ZnSiN₂ in #160, on the lattice of ZnGeN2 by PBE (remark: doubtful: the gap is so narrow that the bands may be crossed or inverted) -> calculated minimum direct band gap 0.138 eV
cubic SnBaO₃ in #221, -1% uniaxial strain along [001] by PBEsol -> calculated minimum direct band gap 1.369 eV [expt.: unstrained SnBaO3 (cubic perovskite, Pm-3m): smallest direct gap 3.1 eV (single crystal, optical transmission)]